Calculated properties

| Crystal | Symmetry | System | Method | Remark | Result | expt. |
|---|---|---|---|---|---|---|
| AsInS4 | I-4 | - | GGA-PBEsol | - | formation energy from the elements -0.2 eV atom⁻¹ | - |
| In2SeS5 | P1 | - | optB86b-vdW | doubtful: it includes the strain energy of another functional's geometry | formation energy from the elements -0.4 eV atom⁻¹ | - |
| MgSeSn4Te4 | I4mm | - | PET-OMat-S (machine-learned potential) | - | formation energy from the elements -0.4 eV atom⁻¹ | - |
| AlBaNbO6Sr | F-43m | - | PET-OMAD-S (machine-learned potential) | - | K0 169 GPa | - |
| RaSnCl6 | R-3 | - | GGA-PBEsol | - | electron effective mass m* 0.60 m_0 | - |
| MoPt2 | Immm | +1.6% biaxial strain in the (100) plane, other dimensions held | OFR2 | - | average DOS within approximately ±0.2 eV of the Fermi level 0.646 states/eV per atom; mean Fermi speed 5.047 10⁵ m/s; strain energy 16.00 meV atom⁻¹; mean in-plane stress (negative in compression) 10.43 GPa | - |
| potassium sulfide KS | Immm | - | TM | - | volume 32 Å³/atom | - |
| P2Se3 | P-3m1 | - | rVV10 | - | volume 22 Å³/atom | - |
| scandium niobium vanadium silicide Sc4NbV3Si4 | I-42m | - | PBEsol+SOC | doubtful: it includes the strain energy of another functional's geometry | ΔH_mix relative to ScNbSi (P4/nmm) and ScVSi (P4/nmm) 7.282 meV atom⁻¹ | - |
| AlAs2In2N | I-4m2 | +1% biaxial (001) strain at constant perpendicular cell length | MS1 | - | strain energy 2.059 meV atom⁻¹; mean in-plane stress (negative in compression) 1.728 GPa | - |
| strontium nickel arsenide SrNi2As2 | I4/mmm | - | optB88-vdW | - | volume 18 Å³/atom | - |
| Bi3S3O2 | I4/mmm | +1.6% biaxial strain in the (001) plane | HSE06+D3(BJ) | - | calculated band gap Eg 0.7 eV | - |
| Br6Li2NaP | R-3 | - | GGA-PBEsol | - | c13 6.66 GPa; c33 17.29 GPa; c44 5.98 GPa; Voigt-Reuss-Hill Poisson ratio ν_VRH 0.247; longitudinal sound velocity vl (polycrystalline) 2.789 km s⁻¹; isotropic aggregate VS 1.617 km s⁻¹ | - |
| calcium zinc tungsten arsenide CaZn2WAs4 | I-42m | - | r²SCAN | - | crystal density 5.355 g/cc; mean nearest-neighbour (NN) spacing 2.472 angstrom; lattice parameter a 6.122 angstrom; lattice parameter c 10.83 angstrom; avg. NN distance at the Ca site (4 neighbors) 2.869 angstrom | - |
| Cs2PbCl2At2 | I4/mmm | +2% uniaxial strain along [110] | PET-MAD-S 1.6 (machine-learned potential) | - | strain energy 1.374 meV atom⁻¹; uniaxial normal stress (compression negative) 0.477 GPa | - |
| niobium sulfide NbS2 | R-3m | -1.5% biaxial (0001) strain at constant perpendicular cell length | r2SCAN+D3(BJ) | without LO-TO splitting | top zone-centre optical mode 414 1/cm | unstrained NbS2 (3-layer polytype, R3m): highest zone-centre phonon 450 cm⁻¹ (Raman spectroscopy) |
| C3CaCd2N6 | C2/m | - | PET-OMAD-S (machine-learned potential) | - | isotropic aggregate VS 2.232 km s⁻¹; Debye temperature derived from elastic moduli 316.3 K | - |
| copper indium scandium oxide Cu2InScO4 | P2/m | same cell size and shape as Cu2InAlO4 | vdW-DF-C09 | - | calculated band gap Eg 1.6 eV | - |
| CaClO | C2/m | - | DD-r2SCANH | - | calculated minimum direct band gap 7.749 eV | - |
| Cd3HgSSeTe2 | Cm | - | PET-OMAD-S (machine-learned potential) | - | VRH shear modulus G 12.88 GPa; Young's modulus (Voigt–Reuss–Hill average) 35.33 GPa; maximum zone-centre phonon frequency ω_max of the modelled cell 246.4 1/cm; ΔH_mix relative to Cd4SSeTe2 (P-42m) and Hg4SSeTe2 (P-42m) 2.383 meV atom⁻¹; Voigt-Reuss-Hill Poisson ratio ν_VRH 0.372; longitudinal sound velocity vl (polycrystalline) 3.191 km s⁻¹ | - |
| NaICl2 | P63/mmc | - | SCAN+rVV10 | doubtful: it includes the strain energy of another functional's geometry | formation energy from the elements -1.3 eV atom⁻¹ | - |
| intermetallic AgCu3 | Pmmm | same cell size and shape as NiCu3 | GGA-PBEsol | - | average DOS within approximately ±0.2 eV of the Fermi level 0.277 states/eV per atom; mean Fermi speed 10.11 10⁵ m/s | - |
| intermetallic VRuFe4 | F-43m | - | AM05 | doubtful | net magnetic moment μ 1.2 μ_B/atom | - |
| AsB2Ga2N2Sb | Cm | - | r²SCAN | - | crystal density 5.766 g/cc; mean nearest-neighbour (NN) spacing 1.830 angstrom; lattice parameter a 12.73 angstrom; length of lattice vector b 3.355 angstrom; lattice parameter c 5.847 angstrom; lattice parameter β (conventional cell) 117.2 deg | - |
| calcium palladium oxide Ca2PdO4 | Cmmm | - | GGA-PBEsol | without LO-TO splitting | top zone-centre optical mode 530 1/cm | - |
| Hg5SSe4 | R3m | - | rMS-RPBEl | - | formation energy from the elements -0.1 eV atom⁻¹ | - |
| vanadium tantalum phosphide VTaP2 | Imm2 | same cell size and shape as VMoP2 | GGA-PBEsol | - | average DOS within approximately ±0.2 eV of the Fermi level 0.201 states/eV per atom; mean Fermi speed 2.783 10⁵ m/s; unscreened plasma energy averaged over polarisation directions 1.668 eV; orientation-averaged ρλ product 76.05 10⁻¹⁶ Ω m² | - |
| Al2B2GaN5 | R3m | under biaxial strain of -0.75% in the (0001) plane | r2SCANh | - | calculated band gap Eg 3.7 eV | - |
| intermetallic VRuNi2 | P4/mmm | - | SOGGA | - | K0 269 GPa | - |
| hafnium zirconium oxide Hf5ZrO3 | P31m | - | vdW-DF2 | - | average DOS within approximately ±0.2 eV of the Fermi level 0.253 states/eV per atom | - |
| B2HfO6Pb | R-3 | - | MS-B86bl | - | formation energy from the elements -2.4 eV atom⁻¹ | - |
| intermetallic Sr2Al3 | Fdd2 | - | r²SCAN | - | formation energy from the elements -0.2 eV atom⁻¹ | - |